DFT results

GGA-PBEsol run on KLuS2 (R-3m, No. 166) finished: computed band-gap energy = 2.10 eV; vs expt.: optical gap = 4.03 eV (at room temperature, by photoluminescence excitation, on Eu-doped single-crystalline platelets)
MS2 run on KLaTi2O6 (Fm-3m, No. 225) finished: computed band-gap energy = 2.20 eV
HSE06@PBE run on Bi2S3, sheet, +3.6% biaxial strain in its plane finished: computed band-gap energy = 1.38 eV
GGA-PBE run on V6CoCu (P-6m2, No. 187) finished: computed band-gap energy = 0.00 eV
WC run on W2NiCuAl4 (P4/mmm, No. 123), +1.6% isotropic strain within the (001) plane finished: computed band-gap energy = 0.00 eV
GGA-PBEsol run on B82 Ni2In, at a pressure of 10 GPa finished: computed band-gap energy = 0.00 eV
HSE06@PBE run on CdZnS2 (P3m1, No. 156) finished: computed band-gap energy = 2.43 eV
GW (G0W0 from PBE) run on SnGeSi2O8 (Pm, No. 6) finished: computed band-gap energy = 4.04 eV